Simulation summary

PBEsol run on Ru-Ir-Ni-Al compound RuIr₂NiAl₄ (#99), Pt_Ir defect (14-fold site), substitution level 1/8 finished: substitution energy = 0.16 eV
PBEsol run on samarium rhodium germanide SmRh₆Ge₄ (#187) finished: lattice constant a = 7.137 Å, lattice constant c = 3.818 Å [experiment: a = 7.143, c = 3.826 Å (X-ray diffraction)]
HSE06 run on ordered CaSe₀.₈Te₀.₂ (#87), neutral Vac_Ca defect (next to 4 Se and 2 Te), 30-atom cell, chemical potentials of the pure elements (remark: doubtful: it includes the strain energy of another functional's geometry) finished: defect formation energy = 7.03 eV
r2SCAN+rVV10 run on zinc-blende MgSe (F-43m) finished: theoretical widest gap near the Fermi level = 3.313 eV, theoretical gap between filled and empty levels = 3.313 eV [experiment: band gap 4.05 eV (zinc blende, 300 K)]
r2SCAN run on Cd₄HgS₂Se₃ (#1), neutral Hgᵢ defect, 30-atom cell, chemical potentials of the pure elements finished: defect formation energy = 2.13 eV
r2SCAN+D3(BJ) run on lithium palladium bromide Li₂PdBr₆ (#162), neutral Br_Li defect, 27-site supercell finished: mean outward shift of the defect site's first shell of neighbours = 0.316 Å, largest shift of a host atom = 0.321 Å
PBEsol run on Pd-Zn compound Pd₅Zn₆ (#12), Pt_Pd defect (site 3 of 3), substitution level 1/15 finished: density of states within about 0.4 eV of the Fermi level = 0.308 states/eV per atom
HSE06 run on Cu3Au-type Pt₃Ti, Mo_Pt defect, substitution level 1/24 (remark: doubtful) finished: substitution energy = 1.18 eV
r2SCAN run on Ge₃N₄O₃Y₂ (#113) finished: hole mass (harmonic mean over directions) = 1.852 m_e
HSEsol run on tungsten vanadium selenide WV₃Se₈ (#8), atomically thin sheet, 1-layer finished: largest spin moment on one atom = 1.398 μB
r2SCAN run on Ti-Fe-Pt compound Ti₂FePt (#123) finished: density of states within about 0.2 eV of the Fermi level = 0.823 states/eV per atom, mean Fermi velocity = 2.696 10⁵ m/s
HISS run on calcium titanium oxide Ca₂Ti₃O₈ (#12), (110) facet, t_film = 10.4 Å finished: ionization potential = 7.68 eV
PET-OMat-S (machine-learned potential) run on Cu₂S₂SeSn (#36) finished: shear modulus (Hill average) = 23.51 GPa, Young's modulus (Hill average) = 62.50 GPa, Poisson's ratio (Hill average) = 0.329, longitudinal speed of sound in a polycrystal = 4.302 km/s, transverse speed of sound in a polycrystal = 2.170 km/s, elastic Debye temperature = 260.3 K
r2SCAN run on yttrium aluminum telluride Y₆AlTe₂ (#189), (101̄0) facet, t_film = 7.1 Å finished: density of states within about 0.2 eV of the Fermi level = 1.097 states/eV per atom
PET-OMat-S (machine-learned potential) run on Sc-Pd-Al compound Sc₂Pd₃Al (#164) finished: lowest optical phonon at the zone centre (negative if imaginary) = 24.07 cm⁻¹
r2SCAN+SOC run on CaMg2Au2 (I4/mmm), In substituting for Mg, 1 in 10 finished: density of states within about 0.4 eV of the Fermi level = 0.418 states/eV per atom
r2SCAN run on magnesium titanium indium nitride MgTi₄InN₂ (#187) finished: lattice constant a = 3.072 Å, lattice constant c = 14.19 Å, density = 5.136 g/cm³, mean distance to the nearest neighbour = 2.317 Å, shortest distance between two atoms = 2.078 Å
r2SCAN+D3(BJ)-ATM run on Nb-W-Mo compound NbW₂Mo₃ (#65), (010) facet, t_film = 9.5 Å finished: density of states within about 0.2 eV of the Fermi level = 1.392 states/eV per atom
r2SCAN run on Ca₂GeN₄Si (#82), B_Si defect, substitution level 1/4 finished: net spin moment of the cell = 1 μB, largest spin moment on one atom = 0.126 μB
LDA run on magnesium yttrium sulfide MgY₈S₄ (#87), (101) facet, t_film = 7.3 Å finished: work function = 2.61 eV
r2SCAN+rVV10 run on Cd₃S₃TeZn (#156), Mn_Zn defect, substitution level 1/4 finished: net spin moment of the cell = 5 μB, largest spin moment on one atom = 4.426 μB
r2SCANh run on yttrium scandium indium nitride Y₂Sc₃InN₆ (#6), Ga_Sc defect (site 1 of 3), substitution level 1/6 finished: theoretical widest gap near the Fermi level = 1.884 eV, theoretical gap between filled and empty levels = 1.884 eV
HSE06 run on Y-In compound Y₂In₃ (#43), Ga_In defect (11-fold site), substitution level 1/18 finished: substitution energy = -0.09 eV
r2SCAN run on Co-Pd-Ni compound Co₂PdNi₄ (#160), (112̄0) facet, t_film = 6.3 Å finished: work function = 4.44 eV
r2SCAN+D3(BJ)-ATM+SOC run on CaYIr (F-43m), (110) surface, 7.1 Å film finished: electron affinity = 3.03 eV
optB88-vdW run on CaPt2AlSi (P4/nmm), (100) surface, 16.5 Å film finished: work function = 3.97 eV
PBEsol run on cadmium lead sulfide CdPb₅S₆ (#12) (remark: doubtful) finished: mean electronic relative permittivity = 15.83, long-wavelength refractive index (mean over directions) = 3.979
PBEsol run on SnS (tin monosulfide) (#19), (001) facet, t_film = 13.9 Å finished: theoretical smallest direct gap = 1.039 eV [experiment: bulk SnS (alpha-SnS, orthorhombic Pnma): smallest direct gap 1.3 eV (single crystal, 300 K, spectroscopic ellipsometry)]
PBEsol+D3 run on Al₂Ga₄S₃Te₃ (#8) (remark: doubtful: it includes the strain energy of another functional's geometry) finished: energy of formation = -0.53 eV per atom
BEEF-vdW run on Pt5SnSb (P4/mmm), neutral Sb vacancy, 28-atom cell (remark: doubtful: the average over energy may be far from the value at the Fermi level itself, and can even change the other way) finished: density of states within about 0.4 eV of the Fermi level = 0.392 states/eV per atom
MACE-MPA-0 (machine-learned potential) run on GeNiSiY₆ (#174) finished: energy of formation = -0.49 eV per atom
LDA run on Rh-Ga compound Rh₃Ga₄ (#166), neutral Vac_Rh defect (11-fold site), Rh-rich limit, 28-atom supercell (remark: doubtful: it includes the strain energy of another functional's geometry) finished: defect formation energy = 1.48 eV